Computed values

Compound & Symmetry & System & Theory & Remark & Result & measured \\
\hline
ordered Zn0.5Cd0.5Ga2O4 & F-43m & - & DFT-PBEsol & - & direction-averaged optical dielectric constant 4.389; long-wavelength index of refraction (isotropic average) 2.095; optical birefringence (extraordinary minus ordinary) 0.000 & - \\
GaAlO3 & R3m & 2D sheet, 3 layers thick & rev-vdW-DF2 & - & calculated band gap 0.00 eV & GaAlO3 (alloy, R-3c): band gap 6.45 eV (film, XPS energy-loss onset) \\
HfZrVTe6 & Cm & - & PBE+D3(BJ) & - & ΔHf -0.64 eV/atom & - \\
tetragonal SrTiO3 & I4/mcm & - & DFT-PBE & - & C44 69.22 GPa; polycrystalline Poisson's ratio ν (Hill average) 0.277; longitudinal wave speed cL in a polycrystal 7.541 km s⁻¹; transverse sound velocity vt of the polycrystalline aggregate 4.187 km s⁻¹; Debye characteristic temperature from elastic data 603.5 K & Debye temperature 515 K (single crystal, calorimetric, relaxation calorimetry); SrTiO3 (Pm-3m): Poisson's ratio 0.23; SrTiO3 (perovskite structure, Pm-3m): transverse speed of sound 4.78 km/s (polycrystal); SrTiO3 (perovskite, Pm-3m): longitudinal speed of sound 8.029 km/s (298 K, Hill average of single-crystal elastic constants, ultrasonic pulse) \\
InTe & R3m & 2D sheet, 1 monolayer & DFT-PBE & doubtful: it includes the strain energy of another functional's geometry & cleavage energy -0.04 J m⁻² & - \\
Sr2GaVO6 & Fm-3m & neutral vacancy on the Sr sublattice (v_Sr), supercell of 40 atoms & DFT-PBE & - & calculated max. energy gap near EF 1.584 eV; calculated gap between the highest occupied and lowest unoccupied levels 0.000 eV & - \\
AlRhCo2 & Pmmm & (110) surface, 6.3 Å film & DFT-PBEsol & - & nearest-neighbor distance averaged over all atoms 2.498 Å; film thickness measured between the outermost atomic centers 4.688 Å; shortest interatomic distance d_min 2.454 Å & - \\
GaAlAsSb & Pmm2 & - & DFT-r2SCAN & - & cell parameter a 4.182 Å; unit-cell edge length b 4.186 Å; c lattice constant 5.923 Å & - \\
YGaSc3N5 & Cm & - & TPSS & - & calculated band gap 0.62 eV & - \\
CaCuP(11-20) surface & P6_3/mmc & 6.0 Å thick film & DFT-PBE & doubtful: it includes the strain energy of another functional's geometry & γ_surf 1.16 J m⁻² & - \\
ordered In0.5Al0.5P0.5As0.5 & P3m1 & substitutional Si on the As site (Si_As), 1/9 substitution & DFT-PBE & - & cell parameter a 4.089 Å; c lattice constant 6.831 Å; mean dopant-site bond length (CN = 4) 2.512 Å; relative change in volume per atom -0.351 % & - \\
CoNi3B2 & Fmm2 & - & PET-OMat-S (machine-learned potential) & - & arithmetic mean of the Voigt and Reuss shear moduli 100.9 GPa; Hill Young's modulus EH 267.6 GPa; polycrystalline Poisson's ratio ν (Hill average) 0.326 & - \\